- HfO8Ti2V (space group Pm), uniaxial strain ε = +1.6% along [100]: HSEsol calculated band gap 2.72 eV
- 3R-MoSSe (space group R3m), at 3 GPa: GW (G₀W₀@PBE) calculated band gap 0.85 eV; vs expt.: MoSSe (P3m1): band gap 1.96 eV (film, 1 layer, 13 K, scanning tunnelling spectroscopy)
- Hg2SSe (space group P-4m2): LDA (VWN) calculated band gap 0.00 eV
- lutetium niobate (LuNbO4) (space group Cmmm), under 1.5 GPa pressure: PBEsol calculated band gap 2.28 eV
- tetragonal perovskite lead titanate, under uniaxial strain of +1.5% in the [110] direction, other dimensions fixed: PBEsol calculated band gap 1.83 eV
- 1T-tin diselenide, under uniaxial strain of +1.5% in the [1-100] direction, other dimensions fixed: B3PW91 calculated band gap 1.29 eV; vs expt.: unstrained SnSe2 (P-3m1): band gap 1.0 eV
- w-boron nitride (space group P63mc): GW (G₀W₀@PBE) calculated band gap 6.82 eV; vs expt.: BN (hexagonal, P63/mmc): band gap 6.4 eV (approximate)
- wurtzite cadmium telluride (space group P63mc): HSE06@PBE calculated band gap 1.29 eV; vs expt.: CdTe (P63mc): band gap 1.47 eV (film, UV-Vis absorption)
- cubic tungsten trioxide, under uniaxial strain of +2.4% in the [111] direction, other dimensions fixed: GW (G₀W₀@PBEsol) calculated band gap 1.06 eV; vs expt.: unstrained WO3 (phase not stated): band gap 2.8 eV (indirect, approximate)
- BaHf2O6Pb (space group P4/mmm), under 2.5 GPa pressure: r2SCAN+rVV10 calculated band gap 3.98 eV
- cubic CaZrO3 (space group Pm-3m), started as Cmmm: WC calculated band gap 3.24 eV
- Al5Co3Cu4 (space group Cmm2), keeping the Ir3Cu4Al5 lattice: PBEsol calculated band gap 0.00 eV
- AgLuS2 (space group I41/amd), (100) in-plane biaxial strain of -0.8%: HSE06@PBE calculated band gap 1.77 eV
- Be2CCaS (space group P3m1), (0001) in-plane biaxial strain of +1.2%: PBE calculated band gap 1.29 eV
- AlGa2InSe4 (space group P3m1), (0001) in-plane biaxial strain of +2%, no out-of-plane cell relaxation: LDA calculated band gap 0.33 eV
- Al2GaN4Y (space group P3m1): HSE06 calculated band gap 3.21 eV
- Nb2O8SnZr (space group Pmm2), keeping the SnZrTi2O8 lattice: PBE calculated band gap 0.00 eV
- CNTiW (space group P3), under 10 GPa pressure: PW91 calculated band gap 0.00 eV
- GeSi2 (space group Cm): HSE06@PBE calculated band gap 1.04 eV
- BaSnZr2O6 (space group Pmm2), -2.4% biaxial strain in the (010) plane: HSE06@PBE calculated band gap 4.08 eV
- Cd5Hg3S7Se (space group R3m): LAK calculated band gap 0.34 eV
- CaCuO4Sn (space group I4mm): r²SCAN calculated band gap 0.00 eV
- Mg2PbS5Sn2 (space group I4/mmm), (001) in-plane biaxial strain of -1%: PBE calculated band gap 0.00 eV
- Hg2Sb2Te5 (space group P-3m1): r2SCAN+D4 calculated band gap 0.00 eV